DFT results

SrU(BO3)2 [R-3] by r2SCAN+U -> volume 13 A^3/atom
orthorhombic In5La6Sr [Immm] by r²SCAN -> volume 32 A^3/atom
orthorhombic Li7OF5 [Cmcm] by r²SCAN -> volume 8 A^3/atom
Co6Ge2P [P-62m] by r²SCAN -> volume 11 A^3/atom
tetragonal AlAu3Ba2Ge4 [P-4m2] by r²SCAN -> volume 23 A^3/atom
Fe8As [I4/mmm] by r²SCAN -> volume 12 A^3/atom
Pd3Cd2In2 [R-3m] by r²SCAN -> volume 19 A^3/atom
orthorhombic Th2Rb2S5 [Cmce] by r2SCAN+rVV10 -> volume 27 A^3/atom
monoclinic ZnCa3Sr [P21/m] by r²SCAN -> volume 40 A^3/atom
monoclinic AgSbSe3 [C2/m] by r2SCAN+rVV10 -> volume 27 A^3/atom
ScTiSi [P-62m] by r²SCAN -> volume 18 A^3/atom
Li4PtCdPb2 [P-4m2] by r²SCAN -> volume 19 A^3/atom
triclinic MnLiP4O12 [P1] by r2SCAN+U -> volume 13 A^3/atom
orthorhombic Cu2PdNi [Pmmn] by r²SCAN -> volume 12 A^3/atom
triclinic W5V4Ta2 [P-1] by r²SCAN -> volume 15 A^3/atom
triclinic Al2NiLi3O6 [P-1] by r2SCAN+U -> volume 8 A^3/atom
trigonal ZnHgSrF6 [P-31c] by r²SCAN -> volume 16 A^3/atom
Ti2TaZnC [P4/mmm] by r²SCAN -> volume 15 A^3/atom
TiRuSi [Pnma] by r²SCAN -> volume 14 A^3/atom [measured: TiRuSi (Ima2): volume 14.16 Å³/atom (diffraction)]
monoclinic AmO2(H2AsO4)2·H2O [C2/c] by r2SCAN+rVV10 -> volume 10 A^3/atom
rhombohedral Ga3Ca4 [R-3m] by r²SCAN -> volume 28 A^3/atom
trigonal Ta2LiNaS4 [P-3m1] by r²SCAN -> volume 17 A^3/atom
tetragonal Ir3Nb2Mg [P4/mmm] by r²SCAN -> volume 16 A^3/atom
Na2HgCdF8 [P-1] by r²SCAN -> volume 13 A^3/atom
tetragonal CuTlO [I-4m2] by r²SCAN -> volume 19 A^3/atom
monoclinic Sn2NpF8 [C2/m] by r2SCAN+rVV10 -> volume 14 A^3/atom
monoclinic VLiCs2F6 [C2/m] by r2SCAN+U -> volume 17 A^3/atom
monoclinic CdTlRbO2 [C2/m] by r2SCAN+rVV10 -> volume 22 A^3/atom
La2Am [R-3m] by r²SCAN -> volume 37 A^3/atom
Ca6Ge2O [Fm-3m] by r²SCAN -> volume 24 A^3/atom
tetragonal UNaCs2OF5 [I4mm] by r2SCAN+U -> volume 19 A^3/atom
trigonal Cu2EuBaSb2 [P-3m1] by r2SCAN+rVV10 -> volume 26 A^3/atom